Calculated properties

According to DFT (PBEsol), WAl5 (R32) (+3.6% uniaxial strain along [1-100]) has an average volume per atom of 15 Å^3/atom.

According to r2SCAN meta-GGA, TiCu2Sn (No. 123) has an average volume per atom of 15 Å^3/atom.

At the DFT (PBEsol) level, BePb4S5 (No. 166) shows an average volume per atom of 23 Å^3/atom.

At the DFT (PBEsol) level, PdAlTe4 (No. 12) (-1.6% biaxial strain in the (001) plane) shows an average volume per atom of 25 Å^3/atom.

At the MS-B86bl level, Pd7In (I4/mmm) shows an average volume per atom of 15 Å^3/atom.

At the DFT-LDA level, GeSiC (P3m1) (at 9 GPa) shows an average volume per atom of 13 Å^3/atom.

According to r2SCAN-L, PdIn2 (No. 123) has an average volume per atom of 22 Å^3/atom.

At the HSE06+D3(BJ) level, ordered ZnBr1.75Cl0.25 (No. 42) shows an average volume per atom of 27 Å^3/atom.

At the DFT (PBEsol) level, ordered GeSe0.25Te0.75 (No. 65) shows an average volume per atom of 25 Å^3/atom.

According to r2SCAN+D3(BJ)-ATM+SOC, YRhC2 (No. 38) has an average volume per atom of 13 Å^3/atom.

According to HSE06 hybrid DFT, Be3Hg5S6Se2 (P3m1) has an average volume per atom of 22 Å^3/atom.

At the DFT (PBEsol) level, CaMg2H6 (No. 123) (+2.4% biaxial strain in the (110) plane) shows an average volume per atom of 12 Å^3/atom.

At the HSE06 hybrid DFT level, aluminum nitride shows an average volume per atom of 10 Å^3/atom. In experiments on it, the volume is 10.43 Å³/atom (diffraction).

According to r2SCAN meta-GGA, ordered SnSe1.75S0.25 (No. 160) has an average volume per atom of 27 Å^3/atom.

According to Stillinger-Weber (force field), Zn3SeTe2 (Imm2) has an average volume per atom of 26 Å^3/atom.

At the BEEF-vdW level, Ga8N5P3 (No. 156) shows an average volume per atom of 15 Å^3/atom.